Simulation summary

compound	symmetry	case	method	remark	result	expt.
α-iron	-	(110)-oriented surface, film thickness 13.8 Å	PBEsol	-	average nearest-neighbor distance ⟨d_NN⟩ 2.418 Å; distance between the top and bottom atomic planes of the slab 11.85 Å; shortest interatomic distance 2.417 Å	-
Si5C	P-6m2	neutral silicon vacancy (V(Si)) (site 1 of 5), 36-atom supercell	LAK	-	density of electronic states g(E) within roughly 0.4 eV on either side of the Fermi level 0.201 states/eV per atom	-
6R-CaSi2	R-3m	-	PET-MAD-S 1.6 (machine-learned potential)	-	cell volume per atom 21.9 A^3/atom	CaSi2 (P-3m1): volume = 22.25 Å³/atom (diffraction)
In3GaTe2Se2	P3m1	substitutional bismuth impurity at the tellurium site (Bi(Te)) (site 1 of 2), 1/8 substitution	r²SCAN+D3(BJ)	doubtful: the moment doesn't fit the electron count, so bands are partly filled on this k-mesh	net μ_spin per cell 0.556 μB; largest on-site spin moment 0.170 μB	-
Mg3SeO6	R-3	-	PBEsol	-	bulk modulus B 139 GPa	-
Ga2Al2P3As	Pm	biaxially strained by +3.6% in the (100) plane, i.e. {0001} in hexagonal notation	PBEsol	-	length of lattice vector a 6.668 Å; unit cell dimension b 4.038 Å; c lattice constant 6.986 Å	-
LiMnVO4	Cmcm	-	PBEsol	not the ground state	largest on-site spin moment 3.842 μB	-
1T-TiSSe	-	atomically thin sheet, 3 monolayers	rVV10	-	cleaving energy 0.45 J m⁻²	-
ZrSiC2	R3m	-	PBEsol	-	theoretical smallest valence-to-conduction band gap at the same k-point 0.973 eV	-
SiGe	R3m	(11-20)-oriented surface, 6.0 Å slab, dangling bonds saturated with H	PBE	-	surface formation energy with respect to the bulk and H2 molecules 0.230 J m⁻²	-
rock-salt ScP	Fm-3m	(001) surface, 15.9 Å film	MACE-MPA-0 (machine-learned potential)	-	surface formation energy 0.86 J m⁻²	-
AlGaTeSe	Pm	-	HSEsol	doubtful: it includes the strain energy of another functional's geometry	mixing enthalpy with respect to R3m Al2TeSe and R3m Ga2TeSe -13.87 meV atom⁻¹	-